Calculated properties

[DFT-PBE] scandium nickel aluminum carbide Sc2Ni4Al3C3 (Cmcm): net magnetic moment = 0.00 μB per atom
[DFT-r2SCAN] molybdenum rhenium telluride MoReTe4 (P-6m2): net magnetic moment = 0.16 μB per atom
[DFT-r2SCAN] MoVS4 (P-6m2): net magnetic moment = 0.16 μB per atom
[DFT-PBEsol] Mn2VSbSe5, sheet: net magnetic moment = 1.27 μB per atom
[DFT-PBEsol] FePtNi2 intermetallic (R-3m), ε_[0001] = +0.5%, uniaxial: net magnetic moment = 1.05 μB per atom
[DFT-r2SCAN] B2 CoTi: net magnetic moment = 0.45 μB per atom
[DFT (LDA)] Co2Au (P63/mmc), at 6 GPa: net magnetic moment = 1.14 μB per atom
[DFT-r2SCAN] K2ZnVO4 (Cmc21): net magnetic moment = 0.12 μB per atom
[SCAN] Au2CoAl intermetallic (P3m1), under 2.5 GPa: net magnetic moment = 0.35 μB per atom
[DFT-r2SCAN] rubidium nickel chromium oxide Rb4NiCr2O6 (C2/m): net magnetic moment = 0.00 μB per atom
[DFT-PBEsol] Ni (Fm-3m): net magnetic moment = 0.64 μB per atom [measured: saturation moment per atom 0.606 μB (extrapolated to 0 K)]
[PBE+U] KFeSi3O8 (P-1): net magnetic moment = 0.00 μB per atom
[DFT (LDA)] chromium manganese telluride Cr3MnTe4 (P2/m): net magnetic moment = 1.73 μB per atom
[LDA (VWN)] L12 CuNi3 (remark: doubtful): net magnetic moment = 0.33 μB per atom
[PBE+D3(BJ)] VSSe (P-6m2): net magnetic moment = 0.26 μB per atom
[PBE+U] La3GdO4Cl4 (Pmm2): net magnetic moment = 0.58 μB per atom
[DFT (LDA)] MnPtGa intermetallic (P6_3/mmc), -2.4% biaxial strain in (0001), no Poisson relaxation: net magnetic moment = 1.01 μB per atom [measured: unstrained MnPtGa (P63/mmc): saturation moment per atom 1.1 μB (single crystal, 2 K, SQUID-VSM magnetometry)]
[WC] Fe8Co7Ni (P4/mmm), +0.5% biaxial strain in the (001) plane: net magnetic moment = 2.23 μB per atom
[DFT-r2SCAN] sodium manganese indium telluride NaMn2InTe4 (I-42m), ε_[110] = +3%, uniaxial: net magnetic moment = 0.00 μB per atom
[vdW-DF-C09] TiTaCo8Cu2 intermetallic (R3m), ε_[0001] = -2%, uniaxial (remark: doubtful): net magnetic moment = 0.46 μB per atom
[RPBE] MnFe3Pt2Ni2 (Pmmm): net magnetic moment = 1.75 μB per atom
[PBEsol+U] iridium molybdenum oxide IrMoO4 (Cmmm), under 20 GPa (remark: not the ground state): net magnetic moment = 0.20 μB per atom
[DFT-HSE06] FeSO4 (Cmcm), on the lattice of FeSeO4: net magnetic moment = 0.67 μB per atom
[DFT-PBE] vanadium niobium oxide VNbO4 (I-4m2): net magnetic moment = 0.31 μB per atom
[DFT-PBE] Nd2SbO2 (I4/mmm), -1% equibiaxial strain in (110): net magnetic moment = 1.21 μB per atom
[DFT (LDA)] pyrite CoS2, moments aligned ferromagnetically: net magnetic moment = 0.00 μB per atom [measured: CoS2 (pyrite, Pa-3): saturation moment per atom 0.3 μB]
[DFT (LDA)] CaCu5-type LaNi5, +1% equibiaxial strain in (0001): net magnetic moment = 0.19 μB per atom
[PBE+U] bismuth chromium manganese oxide BiCrMn6O12 (Cm): net magnetic moment = 1.35 μB per atom
[DFT-PBE] MgEu intermetallic (Pm-3m): net magnetic moment = 3.58 μB per atom
[DFT-PBEsol] potassium iron chloride KFeCl3 (Pnma): net magnetic moment = 0.80 μB per atom
[vdW-DF-cx] hafnium vanadium oxide HfVO4 (R-3m): net magnetic moment = 0.17 μB per atom
[PBE+U] cesium strontium vanadium oxide CsSr2V3O10 (P4/mmm): net magnetic moment = 0.00 μB per atom